DFT results

Crystal; Space group; System; Method; Result; experiment
D019 Co3Pt; P63/mmc; -; DFT (r2SCAN); volume 12.0 Å³ per atom; -
Ba2CuScO3Te; P4/nmm, no. 129; -; r²SCAN+rVV10; "density 6.16 g/cm³; cohesive energy 5.62 eV/atom"; -
BaSrSiO4; P212121, no. 19; (012) surface; DFT (r2SCAN); surface energy 0.93 J/m²; -
Zr3Ru12AlC4; P4/mmm, no. 123; -; hybrid DFT (HSE06); energy above competing phases 22 meV/atom; -
IrPt; P4/nmm, no. 129; (102) surface, slab: large; DFT (r2SCAN); "adsorption energy of N by r2SCAN -0.26 eV; adsorption energy of O by r2SCAN 0.61 eV; adsorption energy of N less that of O by r2SCAN -0.87 eV"; -
CuV2O6; Cmce; -; hybrid DFT (HSE06); calculated least direct gap 2.69 eV; -
Mn3CoAs4; P-3m1; (10-13) surface; DFT (r2SCAN); work function 4.58 eV; -
Sn5O(AsO4)6; R-3; neutral O vacancy; DFT (r2SCAN); change of the net moment by a vacancy 0.00 μB; -
Zn16ReP7N24; P1; -; r²SCANh; calculated band gap 1.68 eV; -
Mn7Si2B6; I-4m2, no. 119; (001) surface; DFT (r2SCAN); work function 4.22 eV; -
GdHg3Cd12PS15; R3m, no. 160; -; r²SCAN+rVV10; formation energy -0.71 eV per atom; -
Ba2PtSe; R-3m; -; DFT (r2SCAN); volume 34.8 Å³ per atom; -
Sc2HfC2Bi2; R-3m, no. 166; -; r²SCAN+rVV10; formation energy -0.74 eV per atom; -
W3SeF16; P1; -; DFT (r2SCAN); formation energy -2.72 eV per atom; -
CsTa34S4; P4/mmm; -; DFT (r2SCAN); formation energy -0.24 eV per atom; -
Bi2AuTe4; R-3m, no. 166; -; r²SCAN+rVV10; magnetic moment 0.00 μB per atom; -
Na2HgCl4; Fd-3m, no. 227; -; DFT (r2SCAN); electronic permittivity by r2SCAN 2.92; -
ordered Hg0.5Zn0.5AsP; P21/c, no. 14; -; DFT (r2SCAN); magnetic moment 0.00 μB per atom; -
Ni2Se3; Pbcn, no. 60; -; r²SCAN+rVV10; volume 16.7 Å³ per atom; -
Mg15Ti16RuO48; P1, no. 1; -; DFT (r2SCAN); bulk modulus 180 GPa; -
Rb2SiO3; Cmcm, no. 63; -; hybrid DFT (HSE06); calculated band gap 5.18 eV; -
TiO2; Pmmn; (001) surface; HSE06, as a correction to r²SCAN+rVV10; "ionisation energy by HSE06 9.46 eV; electron affinity by HSE06 at the most stable face 4.80 eV"; "TiO2 (P42/mnm): ionisation energy = 7.36 eV (single crystal, (001) face, photoelectron spectroscopy); TiO2 (phase not stated): electron affinity = 4.1 eV (from conduction band minimum versus vacuum)"
SrIrZn; Cmcm; -; DFT (r2SCAN); volume 21.2 Å³ per atom; -
beta-WB; -; (150) surface; DFT (r2SCAN); surface energy 2.79 J/m²; -
Sr16Hf15PoO48; P-1, no. 2; -; r²SCAN0; "density 7.71 g/cm³; energy above competing phases 8 meV/atom"; -
Mn23B6; Fm-3m, no. 225; -; DFT (r2SCAN); bulk modulus 104 GPa; -
Hf2Ta2GaC3; P63/mmc, no. 194; -; DFT (r2SCAN); formation energy -0.84 eV per atom; -
NiAs-type MgTe; P63/mmc, no. 194; -; DFT (r2SCAN); formation energy -1.00 eV per atom; MgTe (wurtzite, P63mc): formation enthalpy = -209.3 kJ/mol (298 K)
LiCoC4O4; P-43m; -; DFT (r2SCAN); "density 1.72 g/cm³; energy above competing phases 338 meV/atom; cohesive energy 5.66 eV/atom"; -
Au2AsP2; C2/m; (111) surface; DFT (r2SCAN); work function 5.19 eV; -
C15 LaNi2; Fd-3m; -; DFT (r2SCAN); volume 16.3 Å³ per atom; volume = 16.80 Å³/atom (diffraction)
LuY3S6; P21/m, no. 11; -; the study of doping limits (r²SCAN+rVV10, against HSE06's band edges); "p-type doping limit above the valence-band top 0.06 eV; n-type doping limit below the conduction-band bottom -1.06 eV"; -